Simulation summary

## HfZrCrN3 (space group I4mm)
DFT-PBEsol results
ρ_calc: 9.285 g/cm^3
average nearest-neighbor distance: 2.111 Å
lattice parameter along the a axis: 3.144 Å
lattice constant c: 13.16 Å
⟨dNN⟩ (Cr site, 6-fold coordination): 2.200 Å

## Sn3SiO8 (space group P2/m), at 20 GPa
CHGNet 0.3.0 (machine-learned potential) results
average volume per atom: 10.3 A^3/atom

## fluorite-type nickel disilicide, +2.4% isotropic strain within the (001) plane
DFT (LDA) results
remark: without LO-TO splitting
highest Γ-point phonon frequency: 370 cm^-1

## rhombohedral BFO, [0001] axis strained uniaxially by -1.6%
DFT-PBE results
remark: not the ground state
net magnetization: 0.74 μB/atom
experiment: BiFeO3 (perovskite): saturation moment per atom = 0.01 μB (in a saturating field, 5 K, weak ferromagnetism of canted antiferromagnet, epitaxial film, SQUID magnetometry)

## ordered Hf0.5Zr0.5Se2, atomically thin sheet, -2.4% in-plane uniaxial strain perpendicular to the shortest lattice vector
DFT-PBEsol results
strain energy Es: 5.166 meV per atom
in-plane uniaxial stress (+ tensile, − compressive): -1.662 N/m

## CaFe2O4 (calcium ferrite) (space group Cmcm), [001] axis strained uniaxially by +2%
DFT-PBEsol results
net magnetization: 1.07 μB/atom

## LiSbS3 (space group R3c)
PBEsol+SOC results
remark: doubtful: it includes the strain energy of another functional's geometry
formation energy per atom: -0.39 eV atom⁻¹

## ordered Cd0.5Mg0.5S0.5Te0.5 (space group R3m), +3% isotropic strain within the (10-10) plane
PBE+D3(BJ) results
theoretical E_gap: 0.38 eV

## FeSbO4 (iron(III) antimonate) (space group Cmmm), [010] axis strained uniaxially by +2.4%
DFT-HSE06 results
net magnetization: 0.00 μB/atom

## SnGeSe4 (space group Cmmm)
DFT-PBE results
lowest Γ-point phonon frequency excluding acoustic modes (imaginary reported as negative): -87.71 cm^-1

## ordered Ge0.25Si0.75 (space group R3m), (0001) in-plane biaxial strain of +1.5%, no out-of-plane cell relaxation
GFN1-xTB (tight binding) results
strain energy Es: 5.882 meV per atom
average in-plane stress (tensile positive): 2.666 GPa

## Ga2AlP3 (space group Cmc21), Cmc21 order with 33% unlike pairs
RPBE results
remark: doubtful: it includes the strain energy of another functional's geometry
formation energy per atom: -0.47 eV atom⁻¹

## Ge7Si3 (space group R3m), -3% biaxial strain in the (0001) plane
DFT-PBEsol results
remark: doubtful
strain energy Es: 24.97 meV per atom

## tetragonal rutile stannic oxide
rigid-ion Morse (force field) results
average volume per atom: 12.0 A^3/atom
experiment: volume = 11.91 Å³/atom (diffraction)

## Ta2O5 (tantala) (space group Pmmn)
DFT-r2SCAN results
average volume per atom: 13.8 A^3/atom
experiment: Ta2O5 (Pmmm): volume = 12.73 Å³/atom (diffraction)

## NiPb3P4 (space group I-42m)
DFT (LDA) results
mean density of states in a window of roughly ±0.2 eV centred on EF: 0.233 states/eV per atom